{"compound": "lithium oxide", "space_group": "Fm3̄m", "method": "GGA-PBEsol", "volume per atom [A^3/atom]": 8.0, "measured": "volume 8.26 Å³/atom (diffraction)"}
{"compound": "BaAu₂", "space_group": "P6/mmm", "method": "RPBE", "volume per atom [A^3/atom]": 30.5, "measured": "volume 27.44 Å³/atom (diffraction)"}
{"compound": "yttrium phosphide", "space_group": "Fm3̄m", "method": "GGA-PBEsol", "volume per atom [A^3/atom]": 22.0, "measured": "volume 22.69 Å³/atom (diffraction)"}
{"compound": "B11 TiAg", "system": "-1.5% isotropic strain within the (001) plane", "method": "r²SCAN", "volume per atom [A^3/atom]": 16.9, "measured": "unstrained TiAg (P4/mmm): volume 17.17 Å³/atom (diffraction)"}